First-principles data

Zr4CN3 [Pm-3m]; r2SCAN; volume 12.3 Å3/atom
Cd4Zn2SeSTe4 [C2]; PET-OMAD-S (machine-learned potential); volume 29.3 Å3/atom
ordered PbS0.5Se0.5 [No. 166]; SevenNet-0 (machine-learned potential); volume 28.6 Å3/atom
ordered In0.5Ga0.5P0.5Sb0.5 [No. 156]; PBE; volume 28.3 Å3/atom
Sn2ZrSiO8 [No. 8]; PBE; volume 27.1 Å3/atom
AlSb [F-43m]; LDA; volume 28.8 Å3/atom [measured: volume 28.86 Å³/atom (diffraction)]
rock-salt LaS; PBE; volume 25.4 Å3/atom [measured: volume 24.24 Å³/atom (diffraction)]
Al2PAs [Pm]; GFN1-xTB (tight binding); volume 21.5 Å3/atom